Formula; Symmetry; Case; lab value; Theory; Remark; Result
TlHgInCl6; P312; Li_i^{×}, 27 atoms per supercell; -; TASK; -; "computed largest gap near EF 2.997 eV; computed occupied-unoccupied gap 0.000 eV"
LiNi2IO6; R3; -; -; HSE; -; "computed largest gap near EF 3.393 eV; computed occupied-unoccupied gap 3.393 eV; largest atomic spin magnetic moment 1.736 μ_B"
GaAl2BAs4; Pmm2; Ge_Ga, substitution level 1/4; -; HSE; -; "computed largest gap near EF 0.733 eV; computed occupied-unoccupied gap 0.000 eV"
corundum-type gallium(III) oxide; -; Bi_Ga, substitution level 1/16; undoped Ga2O3 (α, corundum, R-3c): band gap = 5.1 eV; r²SCAN; -; "computed largest gap near EF 2.170 eV; computed occupied-unoccupied gap 2.170 eV"
CaGa4O7; C2/c; Zn substituting for Ga (site 2 of 2), 1 in 8; -; PBEsol+D3; -; "computed largest gap near EF 2.672 eV; computed occupied-unoccupied gap 0.024 eV"
post-perovskite magnesium metagermanate; -; -; MgGeO3 (Pbca): optical gap = 5.68 eV (polycrystal, 295 K, diffuse reflectance); GW (G₀W₀@r2SCAN); -; "computed largest gap near EF 5.412 eV; computed occupied-unoccupied gap 5.412 eV"
W2Mo2S7Te; Pm; -; -; rev-vdW-DF2; -; "computed largest gap near EF 0.706 eV; computed occupied-unoccupied gap 0.706 eV"
InGa6P7; R3; Va_P^{×} (site 3 of 3), 28 atoms per supercell; -; HSE; -; "computed largest gap near EF 1.427 eV; computed occupied-unoccupied gap 0.000 eV; net spin magnetic moment per cell 0.999 μ_B; largest atomic spin magnetic moment 0.097 μ_B"
In3GaAl2N6; R3; -; -; r2SCAN0; -; "computed largest gap near EF 2.857 eV; computed occupied-unoccupied gap 2.857 eV"
Ca3SbBr3; Pm-3m; Sn_Sb, substitution level 1/4; -; AM05; doubtful: the moment doesn't fit the electron count, so bands are partly filled on this k-mesh; "computed largest gap near EF 1.327 eV; computed occupied-unoccupied gap 0.000 eV"
Sn4GeS5Se5; -; neutral S vacancy (site 2 of 5) in a sheet, 30-atom cell; -; r2SCAN+rVV10; -; "computed largest gap near EF 1.108 eV; computed occupied-unoccupied gap 1.108 eV"
In3Ga4AlAs8; Amm2; Al_In^{×} (site 1 of 3), 32 atoms per supercell; -; HSE; -; "computed largest gap near EF 1.072 eV; computed occupied-unoccupied gap 1.072 eV"